Computed values

Task: estimate the GGA-PBE result for a neutral N vacancy (site 9 of 16) in Si2GeN4 (space group P1) (28-site supercell) (remark: doubtful).
Answer: net μ_spin per cell 0.492 Bohr magnetons and maximum spin magnetic moment on a single atom 0.114 Bohr magnetons

Task: estimate the EAM (force field) result for NiCu2Al (space group R-3m).
Answer: Hill-averaged shear modulus G_H 26.96 GPa, polycrystalline Young's modulus (Hill) 72.46 GPa, elastic modulus C11 124.7 GPa, elastic modulus C12 56.23 GPa, elastic modulus C13 43.54 GPa and elastic modulus C33 160.9 GPa

Task: estimate the HSE result for an atomically thin sheet of BN (space group P-6m2) (3L).
Answer: calculated electronic band gap 5.74 eV
When BN (P-6m2) is measured, the optical gap is 6.15 eV (nanostructure, 1 layer, 4 K, deep-UV reflectance contrast).

Q: What does GGA-PBE give for the (11-20) K4ZnP2 surface (space group R-3m) (14.1 Å slab)?
A: The surface energy σ is 0.30 J/m^2.

Task: estimate the LAK result for B at the N position in Ti3CN2 (space group P-3m1) (B doping level: 25%) (remark: doubtful: the cell isn't fully relaxed).
Answer: electronic DOS in a window of about ±0.4 eV centered on the Fermi energy 0.336 states/eV per atom

Q: What does PET-MAD-S 1.6+D3(BJ) (machine-learned potential) give for a sheet of B4N3P (space group R-3m) (1 layer)?
A: The cleavage energy is 0.26 J/m^2.

Task: estimate the GGA-PBEsol result for Mg2SnSiN4 (space group Pc).
Answer: lattice parameter a 5.485 angstrom, lattice parameter b 6.746 angstrom, lattice parameter c 5.454 angstrom, mass per unit volume 4.271 g/cm^3, nearest-neighbor distance averaged over all atoms 1.901 angstrom and angle between the a and c axes of the conventional cell 104.3 °

Q: What does GGA-PBEsol give for the (100) TiNbO4 surface (space group Cmmm) (9.9 Å slab)?
A: The nearest-neighbor distance averaged over all atoms is 1.917 angstrom, the separation of the film's two opposite outermost atomic planes is 9.119 angstrom and the closest atom–atom distance is 1.817 angstrom.

Task: estimate the GGA-PBE result for the (010) surface of InGaN2 (space group Pmc21) (5.8 Å film).
Answer: calculated lowest direct bandgap 1.012 eV
In the lab, In0.5Ga0.5N (alloy, wurtzite, P63mc) shows a band gap of 1.75 eV (film, 295 K, optical absorption).

Task: estimate the GGA-PBE result for Li2SnN2 (space group P-3m1).
Answer: calculated electronic band gap 1.85 eV

Task: estimate the DFT-LDA result for Br at the Te position (next to 2 Ag and 4 Sc) in NaAgSc2Te4 (space group P4/mmm) (substituted fraction x = 1/16).
Answer: electronic DOS in a window of about ±0.4 eV centered on the Fermi energy 0.315 states/eV per atom

Task: estimate the GGA-PBEsol result for the (110) surface of MgO (space group Fm-3m) (6.0 Å film).
Answer: VBM depth below vacuum 4.75 eV
As measured, MgO (Fm-3m) has an ionisation energy of 6.7 eV (MIES).

Task: estimate the HSE06@PBE result for an atomically thin sheet of CaH2O2.
Answer: VBM depth below vacuum 6.36 eV

Task: estimate the GGA-PBEsol result for a neutral Ba vacancy in BaIn4 (space group I4/mmm) (25-site supercell).
Answer: electronic DOS in a window of about ±0.4 eV centered on the Fermi energy 0.331 states/eV per atom

Task: estimate the HSE result for NaCl-type NaH.
Answer: calculated lowest direct bandgap 5.832 eV

Q: What does DFT-LDA give for an atomically thin sheet of NbMoReS6 (space group Cm) (3L) (remark: doubtful)?
A: The electron affinity (EA) is 4.78 eV.